Simulation summary

We ran r2SCAN+D3(BJ) on InAlSbAs in P3m1 and found that its elastic tensor component C44 is 23.67 GPa, its Poisson's ratio (Hill) is 0.282, its longitudinal sound speed in the polycrystalline material is 4.468 km/s, its polycrystalline transverse sound velocity is 2.463 km/s and its Debye temperature from elastic constants is 267.6 K.
When Sr4BiSb in I4mm is calculated with SevenNet-0 (machine-learned potential), the elastic tensor component C44 is 8.81 GPa and the largest normal-mode wavenumber at the simulation cell's Brillouin-zone center is 109.9 cm-1.
When AlInO₃ in #155 is calculated with SevenNet-l3i5+D3(BJ) (machine-learned potential), the elastic tensor component C44 is 82.80 GPa, the largest normal-mode wavenumber at the simulation cell's Brillouin-zone center is 687.7 cm-1, the Poisson's ratio (Hill) is 0.306, the longitudinal sound speed in the polycrystalline material is 7.299 km/s, the polycrystalline transverse sound velocity is 3.855 km/s and the Debye temperature from elastic constants is 582.1 K.
We ran MACE-MPA-0+D3(BJ) (machine-learned potential) on Ga₆PAs₅ in #156 and found that its elastic tensor component C44 is 30.00 GPa, its Poisson's ratio (Hill) is 0.300 and its empirical Vickers hardness estimate is 5.476 GPa.
We ran PET-OMat-S (machine-learned potential) on MnFeCo in #107 and found that its elastic tensor component C44 is 110.1 GPa, its Poisson's ratio (Hill) is 0.209, its longitudinal sound speed in the polycrystalline material is 5.226 km/s, its polycrystalline transverse sound velocity is 3.170 km/s and its Debye temperature from elastic constants is 462.0 K.
We ran SevenNet-l3i5 (machine-learned potential) on chalcopyrite AgGaTe₂ and found that its elastic tensor component C44 is 17.08 GPa, its Poisson's ratio (Hill) is 0.349, its longitudinal sound speed in the polycrystalline material is 3.125 km/s, its polycrystalline transverse sound velocity is 1.505 km/s and its Debye temperature from elastic constants is 159.1 K. Experiment gives AgGaTe2 (I-42d) a longitudinal speed of sound of 2.99 km/s and a Debye temperature of 212 K (chalcopyrite).
When NiCuAl3 in P3m1 is calculated with EAM (force field), the elastic tensor component C44 is 18.28 GPa.
We ran SevenNet-0 (machine-learned potential) on Al₂CTe in #160 and found that its elastic tensor component C44 is 10.82 GPa.